Computed values

Compound; Symmetry; System; lab value; Theory; Result
Pb₃Pd; Cmce, no. 64; nonmagnetic calculation; -; r²SCAN; volume 26.1 Å³/atom
AuSbSr; P6₃/mmc, no. 194; -; -; r²SCAN; "density 7.96 g/cm³; energy above competing phases -132 meV/atom; cohesive energy 3.59 eV/atom; states at Fermi level 0.02 per eV per atom"
CrI₄Li₂; C2/m, no. 12; -; -; r2SCAN+rVV10; net moment 0.00 μB/atom
As₂BaTh; Fd3̄m, no. 227; -; -; r2SCAN+rVV10; "density 6.82 g/cm³; cohesive energy 5.25 eV/atom"
LiPbRhZr; P4mm, no. 99; -; -; r²SCAN; "density 9.09 g/cm³; energy above competing phases 163 meV/atom; cohesive energy 4.33 eV/atom; states at Fermi level 0.34 per eV per atom"
CNUW; Pnma, no. 62; nonmagnetic calculation; -; r²SCAN; "density 15.22 g/cm³; cohesive energy 7.22 eV/atom; states at Fermi level 1.441 per eV per atom"
Cr₂O₆U; Fddd, no. 70; -; -; r2SCAN+rVV10; theoretical least direct gap 0.88 eV
CoGa₂S₄; I4̄, no. 82; -; -; r²SCAN; volume 20.7 Å³/atom
Ni₂Sb₂Sr; I4/mmm, no. 139; -; -; r²SCAN; energy of formation -0.56 eV/atom
Al₂Te₃; Cc, no. 9; -; Al2Te3 (phase not stated): density 4.54 g/cm³, cohesive energy 3.36 eV per atom (heats of formation); r2SCAN+rVV10; "density 4.55 g/cm³; energy above competing phases 6 meV/atom; cohesive energy 3.52 eV/atom"
Ce₃Tl₅; Cmcm, no. 63; -; -; r²SCAN; "density 10.24 g/cm³; energy above competing phases -52 meV/atom; cohesive energy 3.24 eV/atom; states at Fermi level 0.69 per eV per atom"
Li₃NbO₄; P3̄m1, no. 164; -; Li3NbO4 (C2/m): volume 9.39 Å³/atom (20 K, diffraction); r²SCAN; volume 11.8 Å³/atom
B₆NpOsU; Pbam, no. 55; -; -; r²SCAN; "largest atomic moment 2.43 μB; magnetisation 0.00 T; size of the spin polarisation at Fermi level 0.0 %; lead of parallel spins over the best other order -102 meV per magnetic atom"
Ba2TaCu3P4; P42/nnm; -; -; r²SCAN; energy of formation -0.86 eV/atom
AgBr₆PtRb₂; I4/mmm, no. 139; -; -; HSEsol; "largest atomic moment 0.39 μB; magnetisation 0.02 T"
CaI₇LaSr; C2/m, no. 12; -; -; r2SCAN+rVV10; "density 2.85 g/cm³; energy above competing phases 93 meV/atom; cohesive energy 3.61 eV/atom"